Simulation summary

rev-vdW-DF2 predicts that NbPI (P-6m2, No. 187) (at 1.5 GPa) has an average volume per atom of 22 Å^3/atom. rSCAN gives kalsilite KAlSiO4 (P31c, No. 159) an enthalpy of formation of -3.1 eV per atom. As measured, KAlSiO4 (kaliophilite) has a formation enthalpy of -2108 kJ/mol, or -3.1216 eV/atom (298 K). PBEsol predicts that TiN (Fm-3m) (on the lattice of ZrN) has a D(E) averaged from about 0.2 eV below to about 0.2 eV above E_F of 0.567 states/eV per atom and a mean Fermi speed of 5.634 10⁵ m/s. rigid-ion Morse (force field) gives GeTi2O6 (C2, No. 5) (remark: doubtful) an incompressibility of 96 GPa. GW (G0W0@PBE) predicts that ordered W0.5Mo0.5Te2 (Cm, No. 8) (at 4 GPa) has a calculated min. direct gap of 1.116 eV. PBE predicts that Al5N2PAs2 (R3m, No. 160) (-1.6% uniaxial strain along [0001]) has a ⟨ε_⊥⟩ of 0.464 %. revPBE predicts that NaBiO2 (C2/c, No. 15) (remark: doubtful: it includes the strain energy of another functional's geometry) has an enthalpy of formation of -1.3 eV per atom. PBE+U predicts that Gd2Cu6As2P3 (I4/mmm, No. 139) has a magnetic moment per atom of 1.1 Bohr magnetons per atom. PBEsol predicts that Ta2CO (P-6m2, No. 187) (at 15 GPa) has an average volume per atom of 11 Å^3/atom. GW (G0W0@PBE) gives Li2O (Pn-3m, No. 224) a calculated bandgap of 4.5 eV. Measurements on Li2O (Fm-3m) find a band gap of 8.0 eV. PBE predicts that CsLiTa2O6 (Amm2) has an average volume per atom of 14 Å^3/atom. optB88-vdW predicts that hexagonal WSi2 (P6222) (remark: doubtful: the gap is so narrow that the bands may be crossed or inverted) has a calculated bandgap of 0.0 eV. As measured, WSi2 (hexagonal, P6222) has a band gap of 0.4 eV (film, from temperature dependence of resistivity, resistivity versus temperature).